Calculated properties

Crystal  Space group  Functional  Cell volume per atom [Å^3/atom]  measured
ScMoGa₅Ge  Cmmm, orthorhombic  DFT-r2SCAN  16  -
Sc2Ni3Si  P63/mmc  DFT-r2SCAN  14  -
Rb₃VSe₄  Pnma, orthorhombic  r²SCAN+rVV10  33  -
TlCa₂W₂ReO₁₂  C2/c, monoclinic  DFT-r2SCAN  14  -
PrMgPt  P-62m  DFT-r2SCAN  23  volume = 22.48 Å³/atom (diffraction)
Ba₂La₈Al₂O₂N₃  P4/mmm, tetragonal  DFT-r2SCAN  25  -
ZnTi₂O₄  R3m, rhombohedral  DFT-r2SCAN  11  -
Al₁₆Hf₆GeSiO₄₀  Pmm2, orthorhombic  r²SCAN0  11  -